Simulation summary

compound  symmetry  observed  theory  result
Ba2TaZrO6  P4/mmm  -  SCAN  near-Fermi-level density of states (DOS, window half-width ≈ 0.4 eV) 0.185 states/eV per atom
BiSbSe₂Te  R3m, no. 160  BiSbSe2Te (tetradymite solid solution, R-3m): band gap 0.3 eV (77 K, scanning tunneling spectroscopy)  GLLB-SC  computed lowest direct band-gap energy E_dir 0.783 eV